tetragonal MoSrO4 | PBE0 | calculated band gap 6.2 eV
Sn2ZnK2Se6 (#130), structure from r2SCAN with the rVV10 vdW correction | G0W0 from r2SCAN, plus r2SCAN's shift by spin-orbit coupling | calculated min. direct gap 3.02 eV
Pd2EuSi2 (#139) | LAK | formation energy -0.7 eV atom⁻¹
monoclinic NdPO4 | r2SCAN+D4 | mean atomic volume 12 Å^3/atom [experimental value: volume = 12.14 Å³/atom (diffraction)]
zinc-blende BeS (F-43m) | MS2 | mean atomic volume 14 Å^3/atom
CdEr2S4 (#227) | optB88-vdW | cell parameter a 11.178 Å [experimental value: a = 11.1 Å (experimental value from ICSD)]
skutterudite Os4CeP12 | r2SCAN0 | net spin moment 0.0 μB per atom
Mn2BaP2 (#139) | r2SCAN+D4 | P-wave velocity 4.67 km/s | shear wave velocity 2.78 km/s | Debye temperature (ΘD) 329 K [experimental value: Debye temperature = 348 K (ThCr2Si2-type tetragonal, single crystal, calorimetric, low-temperature heat capacity)]
BiVO8Se2 (#14) | revPBE+D3 | cell parameter a 6.803 Å | lattice parameter b 7.194 Å | c lattice constant 27.315 Å | crystallographic angle β 89.76 degrees
IrHo (#221) | optB88-vdW | cell parameter a 3.403 Å [experimental value: a = 3.383 Å (CsCl type)]
calcite-type MnCO3 | RPBE | bulk modulus 83 GPa [experimental value: bulk modulus = 108 GPa (compression equation of state)]
chalcopyrite InCuS2 (#122) | r2SCAN+D3 | mean atomic volume 21 Å^3/atom [experimental value: volume = 21.22 Å³/atom (diffraction)]
Lu (P63/mmc) | PBEsol | cell parameter a 3.445 Å | c lattice constant 5.347 Å [experimental value: a = 3.503, c = 5.551 Å (hcp)]
PbAg7P3S12 (#14), using the r²SCAN-relaxed structure | PBE0 (remark: it relaxed far from the starting structure) | calculated band gap 3.3 eV [experimental value: PbAg7P3S12 (monoclinic): band gap = 2.09 eV]
Ag2KSbS3 (#2), using the r²SCAN-relaxed structure | an optimally tuned hybrid with spin-orbit coupling | calculated band gap 3.0 eV
CsErZnTe3 (Cmcm) | r2SCAN | mean atomic volume 36 Å^3/atom [experimental value: volume = 35.01 Å³/atom (153 K, diffraction)]
FeSiO3 (#61) | r2SCAN+D4 | bulk modulus 96 GPa [experimental value: bulk modulus = 101 GPa (ferrosilite, 298 K, adiabatic, Voigt-Reuss-Hill average)]
B20 RuGe (P213) | vdW-DF3-opt2 | formation energy -0.2 eV atom⁻¹
CaTi2O4-type Cr2MgO4 | PBE+U | cell parameter a 2.875 Å | lattice parameter b 9.639 Å | c lattice constant 9.783 Å [experimental value: a = 2.851, b = 9.489, c = 9.679 Å (powder, X-ray diffraction, on the paper's own axes)]
antifluorite Li2Se | optB86b-vdW | formation energy -1.3 eV atom⁻¹ [experimental value: formation enthalpy = -401.8 kJ/mol]
W2BiErO9 (#62) | PBE | formation energy -2.3 eV atom⁻¹
LaFe4Sb12 (Im-3) | HSE06 | mean atomic volume 23 Å^3/atom
C15 Co2Ta | r2SCAN, corrected for spin-orbit coupling | formation energy -0.1 eV atom⁻¹
ZnBi2B2O7 (#32) | HSE06 | static relative permittivity 21 [experimental value: static permittivity = 18.3 (orthorhombic, single crystal, 298 K, component eps33, constant stress)]